According to optB88-vdW, tetragonal RuLa₂Ca₂ (P4/mmm) has a volume of 35 Å³ per atom.
According to PBEsol, HfVTi2N4 (I4/mmm) (remark: not the ground state; doubtful) has a volume of 10 Å³ per atom.
At the r2SCAN level, triclinic In₂HgCdF₁₀ (P1̄) shows a volume of 15 Å³ per atom.
According to HSE06, BaSr3Bi2O (Immm) has a volume of 33 Å³ per atom.
At the r2SCAN level, monoclinic Al₂GaInN₃As (Cm) shows a volume of 14 Å³ per atom.
At the r2SCAN level, rhombohedral AlGaN₂ (R3̄m) (at a pressure of 3 GPa) shows a volume of 9 Å³ per atom.
According to SCAN+rVV10, MgSiO₃ post-perovskite (Cmcm) (+1% uniaxial deformation along [010]) has a volume of 8 Å³ per atom. Experiment gives unstrained MgSiO3 (Pbca) a volume of 10.41 Å³/atom (diffraction).
According to r2SCAN, rhombohedral IrCsSe₂ (R3m) has a volume of 26 Å³ per atom.
At the HSE06 level, delafossite CuAlO2 (R-3m) shows a volume of 10 Å³ per atom. In experiments on it, the volume is 10.04 Å³/atom (diffraction).
According to AM05, tetragonal Pt₃Ta₂ (I4/mmm) has a volume of 16 Å³ per atom.
According to r2SCAN, hexagonal GaInBP₃ (P6₃mc) has a volume of 19 Å³ per atom.
According to GAM, tetragonal SnMgP₂ (I4̄2d) has a volume of 25 Å³ per atom.
At the PBEsol level, hexagonal SnTaSe₂ (P6̄m2) (-1.5% uniaxial deformation along [11̄00]) shows a volume of 23 Å³ per atom.
According to PET-MAD-S 1.6+D3(BJ) (machine-learned potential), Li2O (Fm-3m) (+0.8% biaxial strain in the (110) plane) has a volume of 8 Å³ per atom. In experiments on unstrained Li2O (Fm-3m), the volume is 8.26 Å³/atom (diffraction).
According to PBEsol, orthorhombic Ni₂Ru₃ (Cmmm) has a volume of 12 Å³ per atom.
At the PBEsol level, AuIn2 (Fm-3m) shows a volume of 23 Å³ per atom. In experiments on AuIn2 (Fm-3m), the volume is 22.91 Å³/atom (diffraction).
According to PBEsol, tetragonal Ga₂Sr₃S₆ (I4/mmm) has a volume of 23 Å³ per atom.
At the PBEsol level, cubic Zn₃MgTe₄ (P4̄3m) shows a volume of 29 Å³ per atom.
At the PET-MAD-S 1.6+D3(BJ) (machine-learned potential) level, orthorhombic InScY₂N₄ (Cmmm) shows a volume of 13 Å³ per atom.
At the PET-OMat-S+D3(BJ) (machine-learned potential) level, hexagonal AsSBr (P6₃mc) shows a volume of 24 Å³ per atom.
According to LDA, CaMgIn2 (Fm-3m) has a volume of 23 Å³ per atom.
According to PBEsol, C54 TiGe₂ ((100) biaxial strain, ε = +2%) has a volume of 16 Å³ per atom. Experimentally, unstrained TiGe2 (Fddd) has a volume of 15.97 Å³/atom (diffraction).
According to mBEEF, trigonal Ta₂LiNaS₄ (P3̄m1) ((0001) biaxial strain, ε = -0.5%) has a volume of 16 Å³ per atom.
At the PBEsol level, half-Heusler LuNiSb (F-43m) shows a volume of 20 Å³ per atom. In experiments on it, the volume is 20.04 Å³/atom (diffraction).